DFT results

DFT (PBE) gives SrGa2O4 in P21/c a length of lattice vector a of 8.479 Å, a cell length b of 9.112 Å, a c-axis length of 10.827 Å and a β angle of 94.07 deg.
Experimentally, YPO4 (I41/amd) has a = 6.878, c = 6.036 Å (diffraction). optB86b-vdW predicts that tetragonal yttrium phosphate has a length of lattice vector a of 6.907 Å and a c-axis length of 6.042 Å.
DFT (PBEsol) predicts that LuCd4O(BO3)3 in Cm has a length of lattice vector a of 7.894 Å, a cell length b of 15.669 Å, a c-axis length of 3.435 Å and a β angle of 99.62 deg.
When Cr3Ga (Pm-3n) is measured, a = 4.645 Å (Cr3Si type). r²SCAN+rVV10 gives A15 Cr3Ga in Pm-3n a length of lattice vector a of 4.833 Å.
In experiments on YbAgGe (P-62m), a = 7.052, c = 4.139 Å (diffraction). vdW-DF3-opt2 gives YbAgGe in P6̄2m, No. 189 a length of lattice vector a of 7.073 Å and a c-axis length of 4.232 Å.
Experimentally, CaPtO3 (Cmcm) has a = 3.126, b = 9.92, c = 7.351 Å (on the paper's own axes). revTPSS gives CaPtO₃ in Cmcm, No. 63 a length of lattice vector a of 3.154 Å, a cell length b of 9.867 Å and a c-axis length of 7.374 Å.
Measurements on MnMoO4 (C2/m) find a = 10.469, b = 9.516, c = 7.143 Å (single crystal, single-crystal X-ray diffraction, on the paper's own axes). r²SCAN+D4 predicts that alpha-MnMoO4 in C2/m has a length of lattice vector a of 10.448 Å, a cell length b of 9.438 Å, a c-axis length of 7.123 Å and a β angle of 106.88 deg.
In experiments on Cs3Cu2I5 (Pnma), a = 10.174, b = 11.653, c = 14.362 Å (diffraction, on the paper's own axes). AM05 gives Cs3Cu2I5 in Pnma a length of lattice vector a of 10.350 Å, a cell length b of 11.749 Å and a c-axis length of 14.621 Å.
Measurements on Fe2O3 (R-3c) find a = 5.038 Å (hematite, powder, natural sample, XRD Rietveld refinement). vdW-DF3-opt2 predicts that alpha-Fe2O3 in R-3c has a length of lattice vector a of 4.961 Å and a c-axis length of 13.714 Å.
As measured, VCl3 (R-3) has a = 6.045 Å (FeCl3 type, X-ray powder diffraction). vdW-DF-cx gives vanadium(III) chloride (VCl₃) in R3̄, No. 148 a length of lattice vector a of 5.917 Å and a c-axis length of 17.471 Å.
Measurements on ZrSe3 (P21/m) find a = 5.411, b = 3.749, c = 9.44 Å (on the paper's own axes). r²SCAN+D3 predicts that ZrSe3 in P21/m has a length of lattice vector a of 5.429 Å, a cell length b of 3.759 Å, a c-axis length of 9.479 Å and a β angle of 97.48 deg.
When KYbSiS4 (P21) is measured, a = 6.316, b = 6.557, c = 8.571 Å (single crystal, 298 K, single-crystal X-ray diffraction, on the paper's own axes). r2SCAN meta-GGA predicts that KYbSiS₄ in P2₁, No. 4 (remark: in a magnetic state that probably isn't this functional's lowest, since another run in it finds one of lower formation energy) has a length of lattice vector a of 6.463 Å, a cell length b of 6.610 Å, a c-axis length of 8.580 Å and a β angle of 107.39 deg.